crystal, symmetry, system, measured, theory, remark, calculated energy band gap [eV]
orthorhombic CoSbO₄, "Imma, orthorhombic", -, -, DFT-PBEsol, doubtful, 1.01
tetragonal Hf₂Pd (100) surface, "I4/mmm, tetragonal", film thickness 6.5 Å, -, DFT-PBEsol, -, 0.00
WSiC2, R3m, "(11-20) surface, 6.2 Å film", -, DFT (r2SCAN), -, 0.16
tetragonal InGaTe₅ (100) surface, "I4̄, tetragonal", film thickness 15.9 Å, -, RPBE, -, 0.98
monoclinic Bi₄Se₅Te, "C2/m, monoclinic", "free-standing 2D crystal, layer count 1", -, DFT (LDA), -, 0.83
tetragonal BeZnO₂ (110) surface, "I4̄2d, tetragonal", film thickness 4.6 Å, -, HSE06@PBE, -, 4.41
tetragonal LiMgN (lithium magnesium nitride), "P4₂/mmc, tetragonal", "(101) facet, film thickness 11.5 Å", "bulk LiMgN (alloy, Fm-3m): band gap 3.3 eV", r2SCAN+rVV10, -, 1.55
trigonal Pb₃Hf₂TiO₉, "P3m1, trigonal", -, -, PBE0, -, 4.80
Cs2S3, Cmc21, "(100) surface, 7.6 Å film", -, HSE06@PBE, -, 2.75
rhombohedral GeSb₂Se₂Te₂, "R3m, rhombohedral", "free-standing 2D crystal, layer count 1", -, hybrid DFT (HSE06), -, 0.88
monoclinic Sb₂S₃ (antimony(III) sulfide), "C2/m, monoclinic", "free-standing 2D crystal, 2L", "bulk Sb2S3 (orthorhombic layered stibnite, Pnma): band gap 1.73 eV (single crystal, UV-visible absorption)", PBE+D3(BJ), -, 1.06
zinc blende cadmium(II) telluride (110) surface, -, film thickness 11.3 Å, "bulk CdTe (sphalerite, F-43m): band gap 1.5 eV (at Γ)", HSE06@PBE, -, 2.10
In₆Te₃SeS₂, -, free-standing 2D crystal, -, HSE06@PBE, -, 2.07
trigonal Pb₃SeTe₂ (101̄0) surface, "P3̄m1, trigonal", film thickness 15.5 Å, -, HSEsol, -, 0.91
SiO2, Cc, -, SiO2 (phase not stated): band gap 9.0 eV (300 K), DFT (LDA), -, 5.75
monoclinic Si₃C₅, "Cm, monoclinic", -, -, HSE06@PBE, "doubtful: the step to a band edge, which was taken from another method's bands, may not hold here", 0.98
zinc blende boron monophosphide (110) surface, -, film thickness 16.1 Å, bulk BP (F-43m): band gap 2.1 eV (indirect), HSE06@PBE, -, 1.20
La2Sb, I4/mmm, "(100) surface, 7.0 Å film", "bulk La2Sb (I4/mmm): band gap 0 eV (a metal, no gap)", DFT-PBE, -, 0.00
rhombohedral NaLaOSe, "R3m, rhombohedral", -, -, PBE0@PBE, -, 3.72
rhombohedral Hf₂N₂ClBr, "R3m, rhombohedral", "free-standing 2D crystal, 3L", -, HSE03, -, 2.37
ZrS, P63/mmc, "(10-10) surface, 5.8 Å film", "bulk ZrS (NaCl type, Fm-3m): band gap 0 eV (a metal, no gap)", DFT (r2SCAN), -, 0.00
ilmenite sodium metaantimonate (101̄1) surface, "R3̄, rhombohedral", film thickness 18.0 Å, "bulk NaSbO3 (ilmenite, R-3): band gap 3.6 eV", PBE+D3(BJ), -, 1.63
CrCl3, C2/m, "sheet, 2 layers", "CrCl3 (C2/m): band gap 2.68 eV (film, 1 layer, 4.3 K, scanning tunnelling spectroscopy)", hybrid DFT (HSE06), -, 3.90
monoclinic ZrTiO₄ (zirconium titanate), "P2/c, monoclinic", "(010) facet, film thickness 11.0 Å", "bulk ZrTiO4 (alloy, Pbcn): band gap 3.65 eV (diffuse reflectance at room temperature)", DFT-PBEsol, -, 2.78
rhombohedral SnIn₂GeO₆, "R3, rhombohedral", -, -, DFT-PBEsol, -, 1.34
monoclinic FeCo₂Pd₅, "Pm, monoclinic", -, -, LAK, -, 0.00
CV2, P-3m1, "(10-10) surface, 7.5 Å film", "bulk VC0.5 (alloy, orthorhombic, Pbcn): band gap 0 eV (a metal, no gap)", DFT-PBE, -, 0.00
B1 indium(III) nitride, -, -, InN (P63mc): band gap 0.7 eV (approximate), DFT (LDA), doubtful: the gap is so narrow that the bands may be crossed or inverted, 0.10
tetragonal HfTaO₄, "P4/mmm, tetragonal", -, -, PW91, -, 0.00
monoclinic InGaSe₂, "Cm, monoclinic", "free-standing 2D crystal, layer count 1", -, PBE+D3(BJ), -, 1.66
ScGaAl2O6, P1, -, -, DFT-PBE, -, 3.73
tetragonal TiNbCN, "I4̄m2, tetragonal", -, -, DFT (LDA), -, 0.00